DFT results

27R-SiC (space group R3m) (-1.6% biaxial strain in the (0001) plane) was studied in HSEsol, where its computed lowest direct bandgap equals 4.156 eV. Experimentally, unstrained SiC (cubic, F-43m) has a smallest direct gap of 6.0 eV (300 K).

Within DFT-PBEsol, VGeAs (space group I4mm) is found to have a mean atomic volume of 14.4 Å³ per atom.

Within r2SCAN+SOC, L12 Pt3In (space group Pm-3m) is found to have a density of states within about 0.2 eV of the Fermi energy of 0.694 states/eV per atom and an average band velocity magnitude at E_F of 3.596 10⁵ m/s.

thortveitite-type Sc2Ge2O7 (under biaxial strain of -0.75% in the (100) plane) was studied in rigid-ion Morse (force field), where its mean atomic volume equals 12.5 Å³ per atom.

Within DFT-PBEsol, Ge6SiC (space group Pm) is found to have a density of states within about 0.4 eV of the Fermi energy of 0.156 states/eV per atom.

Within DFT (r2SCAN), CuAu-ordered CuGaSe2 (remark: without LO-TO splitting) is found to have a highest-frequency Γ mode without LO–TO splitting of 261 cm⁻¹. Measurements on CuGaSe2 (I-42d) find a highest zone-centre phonon of 257 cm⁻¹ (polarised infrared reflectivity).

Mg3ZnSn2O8 (space group P-3m1) was studied in DFT (r2SCAN), where its formation energy per atom equals -2.06 eV atom⁻¹.

Within DFT-PBEsol, BaAl2O4 (space group Ama2) (+2% biaxial strain in the (001) plane, other dimensions held) is found to have a softest optical mode frequency at q = 0 (negative if unstable) of 22.61 cm⁻¹, a mean high-frequency relative permittivity of 3.061 and a long-wavelength refractive index n_∞ averaged over polarisation directions of 1.750. Experiment gives unstrained BaAl2O4 (P63) a refractive index of 1.683 (at 589 nm).

Within DFT-PBEsol, Mg3BN3 (space group P6_3/m) is found to have a softest optical mode frequency at q = 0 (negative if unstable) of 231.7 cm⁻¹, a mean high-frequency relative permittivity of 5.372, a directionally averaged lattice thermal conductivity κ_L at 300 K of 13.45 W/(m·K), a κ_L (⊥ c, 300 K) of 13.44 W/(m·K), an orientation-averaged phonon thermal conductivity at 300 K for isotopically pure material of 13.86 W/(m·K) and a long-wavelength refractive index n_∞ averaged over polarisation directions of 2.318.

AlZn (space group Cm) was studied in DFT-PBEsol, where its electron-phonon coupling constant λ equals 0.458 and its mean free path of electrons at 300 K equals 15.44 nm.

TaAu4 (space group C2/m) was studied in HISS, where its computed band-gap energy equals 0.00 eV.

Within DFT (r2SCAN), Zr2PdSi2 (space group Immm) is found to have a mean atomic volume of 17.0 Å³ per atom.

cubic BAs (space group F-43m) (-2% axial strain in the [001] direction) was studied in DFT-PBEsol, where its directionally averaged lattice thermal conductivity κ_L at 300 K equals 1197 W/(m·K), its κ_L (⊥ c, 300 K) equals 1213 W/(m·K), its c-axis lattice thermal conductivity at 300 K equals 1167 W/(m·K) and its orientation-averaged phonon thermal conductivity at 300 K for isotopically pure material equals 1374 W/(m·K). As measured, BAs (zincblende, F-43m) has a thermal conductivity of 1000 W/(m K) (single crystal, grown by CVT with NH4I). As measured, unstrained BAs (cubic, F-43m) has a thermal conductivity of 1300 W/(m K). As measured, unstrained BAs (zincblende, F-43m) has a thermal conductivity of 1160 W/(m K) (single crystal, 298 K, natural boron, highest of many spots, time-domain thermoreflectance).

Within PET-OMAD-S (machine-learned potential), Al3GaP2As2 (space group Amm2) (+1.6% uniaxial strain along [100]) is found to have a mean atomic volume of 21.7 Å³ per atom.

Ca2PN3 (space group Cmc2_1) was studied in GW (G₀W₀@r2SCAN), where its computed lowest direct bandgap equals 4.156 eV.

PbBiVO5 (space group P-1) was studied in DFT-PBEsol (remark: without LO-TO splitting), where its highest-frequency Γ mode without LO–TO splitting equals 855 cm⁻¹.

HgInPSe (space group R3m) was studied in DFT (r2SCAN) (remark: without LO-TO splitting), where its highest-frequency Γ mode without LO–TO splitting equals 303 cm⁻¹.

Within hybrid DFT (HSE06), VIrCo (space group P6_3/mmc) (under biaxial strain of -0.75% in the (0001) plane) (remark: without LO-TO splitting) is found to have a highest-frequency Γ mode without LO–TO splitting of 303 cm⁻¹.

YOF (space group F-43m) (using the LaOF cell parameters) was studied in B1WC, where its computed band-gap energy equals 6.24 eV. In the lab, unstrained YOF (R-3m) shows a band gap of 7.2 eV (powder).

MoPt2-type WPt2 (under biaxial strain of +3% in the (001) plane) was studied in PET-OMAD-S (machine-learned potential) (remark: without LO-TO splitting), where its highest-frequency Γ mode without LO–TO splitting equals 192 cm⁻¹.

Within DFT-PBEsol, NbCoNiAl (space group F-43m) is found to have a formation energy per atom of -0.41 eV atom⁻¹.

Within r2SCAN+SOC, CaMg5P4 (space group P-3m1) is found to have an electron effective mass m* of 0.46 mₑ.

Within r2SCAN+D3(BJ), WNbS2Se2 (space group P3m1) is found to have a formation energy per atom of -0.95 eV atom⁻¹.

ZrSi3C4 (space group R3m) was studied in DFT (r2SCAN), where its computed lowest direct bandgap equals 1.314 eV.